Computed values

the Boltzmann equation for a metal (on r2SCAN's electron-phonon coupling, with PBEsol's spin-orbit correction) gives Sc2SbAs (R-3m) (spin-orbit: if heavy) a phonon-limited electrical resistivity at 300 K of 19.09 μΩ·cm, a ρph(300 K) along the best-conducting direction (r2SCAN, SOC-corrected where applicable) of 18.42 μΩ·cm, a resistivity along the most resistive direction divided by that along the least resistive (r²SCAN, any spin-orbit correction included) of 1.12, a r2SCAN electron mean free path at 300 K, including any spin-orbit correction of 23.3 nm, a r2SCAN Drude scattering time τ of electrons at 300 K, including any SOC correction of 34.5 fs and a 300 K resistivity of 8-nm-wide square nanowires from r2SCAN, corrected for spin-orbit interaction where applicable of 70.5 μΩ·cm.
r²SCAN gives HfSiOTe₃ (Cmmm, #65) a theoretical band gap of 0.47 eV.
r2SCAN+rVV10 predicts that a (131)-oriented surface of CaHf₃S₆ (C2/m, #12) has a workfunction of 3.86 eV.
r2SCAN+rVV10 predicts that LiBiSnS₄ (P4/nnc, #126) has a theoretical band gap of 1.66 eV.
r²SCAN predicts that MoRe₂B₆ (Cmcm, #63) has a shear modulus G of 274 GPa and a Young's modulus E of 647 GPa.
r²SCAN gives tetragonal Fe₂B a bulk elastic modulus of 240 GPa. Experimentally, Fe2B (I4/mcm) has a bulk modulus of 164 GPa.
r²SCAN gives a (321)-oriented surface of A15 W₃Si a surface energy σ of 2.91 J/m^2.
r2SCAN+U gives Ca₄Al₃CrSiBO₁₄ (P1, #1) a formation energy from the elements of -3.18 eV per atom.
r²SCAN predicts that Na₅Cr₃O₆ (R3̄m, #166) has a shear modulus G of 28 GPa and a Young's modulus E of 76 GPa.
r²SCAN predicts that Li4VO4F (Cc) has a bulk elastic modulus of 65 GPa.
r²SCAN predicts that Sr₂LaO₃ (I4/mmm, #139) has a formation energy from the elements of -2.95 eV per atom.
r²SCAN gives Co₃Be₁₇Al₄ (P4̄3m, #215) a shear modulus G of 148 GPa and a Young's modulus E of 332 GPa.
r²SCAN gives Zr6Ta2O17 (Ima2) a formation energy from the elements of -3.55 eV per atom.
r²SCAN predicts that Ta₁₂C₇N (R3, #146) has a theoretical band gap of 0.00 eV.
PBEsol gives ScIr₂Al (Fm3̄m, #225) a shear modulus G of 116 GPa and a Young's modulus E of 294 GPa.
derived from AMSET without the carriers' screening of phonons (r2SCAN's bands fitted to HSE06's, with spin-orbit coupling), and from the phonons' Boltzmann equation (r2SCAN) gives AgCuAl2Se4 (I-42m) a peak n-type ZT at 600 K with the lattice thermal conductivity scaled from 300 K of 0.28.
GIPAW in r2SCAN-L, on the structure from r2SCAN predicts that rhombohedral YOF (R3̄m, #166) (element: F) has an average ¹⁹F chemical shift of -91 ppm and a largest span Ω of the ¹⁹F magnetic shielding tensor of 73 ppm.
r²SCAN predicts that CaAl₃C₃ (P6₃/mmc, #194) has an absolute reflectance anisotropy between polarizations at 555 nm of 11 points.
HSE06 predicts that Na₂TiSe₃ (C2/m, #12) has a theoretical band gap of 1.54 eV.
r2SCAN+rVV10 gives SiSF8 (R3) a shear modulus G of 2 GPa and a Young's modulus E of 6 GPa.
r2SCAN+rVV10 predicts that beta-GaS (P63/mmc) has a V/N of 21.5 Å³ per atom. Experiment gives it a volume of 21.57 Å³/atom (diffraction).
r2SCAN+rVV10 gives CuSbTe2 (C2/m) a bulk elastic modulus of 34 GPa.
r2SCAN+rVV10 predicts that In₇As₅S₃ (R3m, #160) has a Debye sound velocity of 2.38 km s⁻¹, a longitudinal sound velocity along the fastest direction of 4.28 km s⁻¹, a speed of the slowest acoustic mode in its slowest direction of 1.70 km s⁻¹, a Zac (polycrystalline) of 20.1 MRayl and a Cahill minimum thermal conductivity κ_min at 300 K of 0.48 W/(m K).
r²SCAN gives a (110)-oriented surface of ZrSn₂Se₄ (Pbam, #55) a surface energy σ of 0.06 J/m^2.
HSE06 gives MnAlSi (P4/nmm, #129) a theoretical lowest direct bandgap of 2.20 eV.
r²SCAN predicts that Pd5Au2O8 (C222) has a density of 8.81 g/cc, a cohesive energy of the solid of 3.73 eV per atom and a D(EF) of 0.073 per eV per atom.
r2SCAN+rVV10 gives a (202̄3)-oriented surface of α-MnTe (P6₃/mmc, #194) a surface energy σ of 0.57 J/m^2.
phonons at Γ and the response to a field (r2SCAN+rVV10) predicts that Ag₂InGaTe₄ (I4̄, #82) (temperature: 900, bands: hse06, carriers: holes, doping: 19) has a static relative permittivity supplied to AMSET of 12.1 and an effective polar phonon frequency in energy units of 21 meV.
Boltzmann equation in PET-OMat, on a structure that the potential relaxed and DFT didn't gives MgVO2 (R-3m) (temperature: 300) an average phonon thermal conductivity at 300 K from Boltzmann transport with an ML potential of 24.17 W/(m K), a largest principal value of the lattice thermal conductivity tensor at 300 K (machine learning interatomic potential, phonon BTE) of 26.13 W/(m K), a MLIP-BTE phonon thermal conductivity at 300 K, minimised over all directions of 20.25 W/(m K), a ratio of maximum to minimum directional lattice thermal conductivity at 300 K from the Boltzmann transport equation with a machine learning interatomic potential of 1.29, an orientation-averaged phonon thermal conductivity at 300 K excluding phonon-isotope scattering (BTE with MLIP force constants) of 25.36 W/(m K) and an average phonon broadening relative to mode frequency at 300 K from the BTE with a machine-learning force field of 0.83 %.
r2SCAN+rVV10 gives PtSnS₃ (R3̄, #148) a V/N of 22.2 Å³ per atom.
r²SCAN predicts that ScZr₂C₃ (C2/m, #12) has a 300 K resistivity of 8-nm-wide square nanowires from r2SCAN, corrected for spin-orbit interaction where applicable of 91.3 μΩ·cm, a r2SCAN Drude scattering time τ of electrons at 300 K, including any SOC correction of 9.6 fs, a phonon contribution to the resistivity at 77 K from Ziman's formula with the r2SCAN functional and any spin-orbit coupling (SOC) correction of 6.96 μΩ·cm, a plasma frequency (r2SCAN, with any SOC correction) of 2.50 eV, a phonon-limited TCR at 300 K of 0.445 % per K and a resistivity along the most resistive direction divided by that along the least resistive (r²SCAN, any spin-orbit correction included) of 2.30.
r²SCAN predicts that Cs₂TlGaTe₄ (I4̄2m, #121) has a net magnetic moment μ of 0.00 Bohr magnetons per atom.